Simulation summary

lead metastannate (space group #62) by DFT-PBEsol => average volume per atom 13.5 Å³ per atom; vs expt.: PbSnO3 (Fd-3m): volume 15.39 Å³/atom (diffraction)